First-principles data

Ni2Co3O8 [C2/m], neutral O vacancy (next to 3 Co), supercell of 26 atoms
functional: HSE06 hybrid DFT
total spin moment m_s of the cell: 8 μ_B
maximum spin magnetic moment on a single atom: 1.835 μ_B

Rh4TiZr3 [P4/mmm]
functional: DFT (PBEsol)
bulk modulus K: 184 GPa

(001)-oriented CdAs2 surface [P21/c], t_film = 8.2 Å
functional: HSE06 hybrid DFT
electron affinity χ: 3.81 eV

Y2Se3 [R-3c]
functional: DFT (PBEsol)
one-third of the trace of the high-frequency dielectric tensor: 7.470
n_avg (long-wavelength limit, mean over directions): 2.733

La4Ge3 [I-43d], Bi substituting for Ge, 1 in 12
functional: HSE12
remark: doubtful
mean density of states in a window of roughly ±0.4 eV centred on E_F: 0.431 states/eV per atom

fluorite-type RaF2
functional: r²SCAN+D3(BJ)
volume: 21.6 Å³ per atom
observed: volume = 21.52 Å³/atom (diffraction)

InBiS2 [P21/m], (100) surface, 12.5 Å film
functional: PET-OMAD-S (machine-learned potential)
surface energy per unit area: 0.22 J m⁻²

(100)-oriented SnGa2Ca surface [Pnma], t_film = 10.7 Å
functional: HSE06 hybrid DFT
calculated bandgap energy: 0.00 eV

MgHg3Se2Te2 [Pmm2]
functional: HISS
calculated largest energy gap near the Fermi level: 0.681 eV
calculated E_LUMO − E_HOMO: 0.681 eV

ZrHf2Mg [P4mm], Zn at the Mg position, 1-in-9 replacement
functional: r2SCAN meta-GGA
remark: doubtful: the reference from which the result counts may be unsound
relative variation of the volume per atom: -1.689 %

NiRuCaSi2 [I-4m2], Zr at the Ca position, 1-in-5 replacement
functional: DFT (PBEsol)
mean density of states in a window of roughly ±0.4 eV centred on E_F: 0.450 states/eV per atom

AlSiS3 [P-31m]
functional: DFT-LDA
electron effective mass: 0.41 m₀

HfTaSn2S8 [C2/m], Sb substituting for Sn, 1 in 4
functional: r²SCAN+SOC
mean density of states in a window of roughly ±0.4 eV centred on E_F: 0.298 states/eV per atom

WO3 [Pbcn], Te substituting for W, 1 in 8
functional: SCAN+rVV10
remark: doubtful: it includes the strain energy of another functional's geometry
substitution energy: 5.24 eV

RhNaSe2 [R-3m], neutral antisite Rh on the Na sublattice, 28-atom supercell, elemental reference states
functional: AM05
remark: doubtful: it includes the strain energy of another functional's geometry
formation energy: 3.56 eV

(100)-oriented Sn2ZnY surface [P4/nmm], t_film = 4.3 Å
functional: r²SCAN+SOC
work function φ: 4.19 eV

delafossite ScCuO2 [R-3m], As substituting for O, 12.5% As
functional: DFT (PBEsol)
total spin moment m_s of the cell: 0.936 μ_B
maximum spin magnetic moment on a single atom: 0.167 μ_B

BiSn2In9 [P4/mmm], neutral antisite Sn on the In sublattice (site 1 of 4), 24-atom supercell, elemental reference states
functional: r2SCAN meta-GGA
formation energy: 0.23 eV

Ca2TiGeO6 [I4/m]
functional: DFT (PBEsol)
volume: 10.7 Å³ per atom

MoWS3Se [Pmc21], Cl at the S position (site 3 of 3), 1-in-12 replacement
functional: r²SCAN+D3(BJ)
a: 3.213 angstrom
cell length b: 5.536 angstrom
c-axis length: 12.60 angstrom
average nearest-neighbor distance at the 3-coordinate dopant site: 2.530 angstrom
relative variation of the volume per atom: 0.457 %

Bi2Sb2Te3 [R-3m], As at the Bi position, 1-in-8 replacement
functional: HSE06 hybrid DFT
remark: doubtful: it includes the strain energy of another functional's geometry
substitution energy: 0.12 eV

MoCuO4 [C2/c]
functional: HSE06 hybrid DFT
net spin moment: 0.17 μB/atom

Ti10ON [P-1]
functional: AM05
mean density of states in a window of roughly ±0.4 eV centred on E_F: 0.913 states/eV per atom

AuCsSe2S [C2/c], neutral Se vacancy, 30-atom supercell, elemental reference states
functional: DFT-LDA
remark: doubtful: it includes the strain energy of another functional's geometry
formation energy: 0.45 eV